| crystal | symmetry | experimental value | functional | remark | result |
|---|---|---|---|---|---|
| ZnFeAuSe$_{3}$ | P2$_{1}$2$_{1}$2, no. 18 | - | r2SCAN+rVV10 | - | calculated energy gap 0.00 eV |
| Ce$_{2}$Co$_{3}$P$_{2}$N$_{2}$ | I4/mmm, no. 139 | - | r2SCAN+rVV10 | - | calculated energy gap 0.00 eV |
| MgCdO2 | R-3m | - | HSE | - | calculated direct gap E$_{g}$^dir 3.42 eV |
| h-BN-type zinc oxide | - | ZnO (P63mc): volume 11.90 Å³/atom (293 K, diffraction) | r²SCAN | - | V/N 11.3 Å3/atom |
| Ti$_{2}$SiO$_{6}$ | P$\bar{3}$1m, no. 162 | - | r²SCAN | - | incompressibility 275 GPa |
| Er(OH)Se | Pnma | - | r2SCAN+rVV10 | 4f moments left out | magnetic moment per atom 0.00 Bohr magnetons per atom |
| Sr$_{2}$Gd$_{2}$O$_{5}$ | Cmcm, no. 63 | - | r²SCAN | - | E$_{form}$ -3.36 eV per atom |
| Ca$_{3}$LaGaSb$_{4}$ | R3c, no. 161 | - | r²SCAN | - | E$_{form}$ -1.09 eV per atom |